Simulation summary

crystal; symmetry; case; measured; functional; result
NbWSe4; P-6m2, no. 187; -; -; optB88-vdW; volume per atom 22.2 Å3/atom
Mo2Se3Te; Imm2; -; Mo2Se3Te (alloy, P63/mmc): optical gap 1.42 eV (1 layer, photoluminescence peak); HSE03; theoretical band-gap energy 1.05 eV
ZnSiSb2; R3m, no. 160; -; -; SCAN; "N(E) within ~0.2 eV of EF 0.206 states/eV per atom; mean Fermi speed 4.614 10⁵ m/s"
SnMgTe2; P-6m2, no. 187; -; -; rev-vdW-DF2; "unit cell dimension a 4.535 Å; unit-cell edge length c 17.83 Å; mass density 4.166 g/cm3; average nearest-neighbour interatomic distance 2.850 Å; distance from magnesium to the closest atom in its first coordination shell 2.698 Å; maximum distance from Mg to its first-shell neighbors 2.985 Å"
In3GaTe4; -; sheet, +1.5% biaxial strain in its plane; -; DFT-PBE; "average nearest-neighbour interatomic distance 2.770 Å; distance between the outermost atomic planes 5.494 Å; distance from indium to the closest atom in its first coordination shell 2.664 Å; maximum distance from In to its first-shell neighbors 2.914 Å"
scandium niobate; P-4m2, no. 115; -; -; DFT-PBEsol; volume per atom 10.4 Å3/atom
LiGaSiO4; C2/m, no. 12; at 8 GPa; -; DFT-PBEsol; "lowest zone-center optical phonon frequency (negative if imaginary) 113.1 1/cm; average electronic part of the relative permittivity 3.417; directionally averaged long-wavelength refractive index 1.848"
K2TaNbO6; P4/mmm, no. 123; at 4 GPa; -; vdW-DF-cx; volume per atom 12.5 Å3/atom